Calculated properties

When Eu3HgSTe3 (space group R3m) ((11-20) in-plane biaxial strain of +3%) is calculated with PBEsol, the density of states N(E) averaged over approximately E_F ± 0.2 eV is 1.969 states/eV per atom, the spin polarization near the Fermi level is 91.05 %, the highest spin magnetic moment among all atomic sites is 6.800 μ_B, the E(ε) − E(0) is 10.88 meV atom⁻¹ and the mean in-plane stress σ_∥ (positive = tensile) is 1.932 GPa.

We ran r2SCAN on Ti2CN (space group C2/m) (+1.5% uniaxial strain along [100]) and found that its unit-cell edge length a is 10.20 angstrom, its unit cell dimension b is 3.020 angstrom, its lattice parameter c is 5.238 angstrom, its mass density is 5.096 g/cc, its mean nearest-neighbor separation is 2.138 angstrom and its minimum first-shell distance around C is 2.134 angstrom.

We ran MACE-MPA-0 (machine-learned potential) on Pr2Ti2O5S2 (space group I4/mmm) and found that its average volume per atom is 16.2 Å³ per atom.

We ran PBEsol on AgZnGa2 (space group Cmcm) and found that its average volume per atom is 17.3 Å³ per atom.

We ran r²SCAN+D3(BJ) on RuSe2 (space group Pa-3) and found that its unit-cell edge length a is 5.943 angstrom, its mass density is 8.195 g/cc, its mean nearest-neighbor separation is 2.469 angstrom and its shortest interatomic distance involving Ru is 2.474 angstrom. Experimentally, it has a = 5.934 Å (pyrite) and a density of 8.25 g/cm³ (pyrite).

When C7H6ClN3O4S2 (space group P1) ((001) in-plane biaxial strain of +0.5%) is calculated with HSE06+D3, the calculated E_gap is 4.57 eV.

When NiS2 (space group P63mc) (uniaxial strain ε = -1.2% along [11-20]) is calculated with r²SCAN+D3(BJ), the average volume per atom is 16.0 Å³ per atom. Experimentally, unstrained NiS2 (Pa-3) has a volume of 15.32 Å³/atom (295 K, diffraction).

When Fe5Co5PtNi (space group Imm2) is calculated with GAM (remark: doubtful: it includes the strain energy of another functional's geometry), the ΔE_f is -0.06 eV/atom.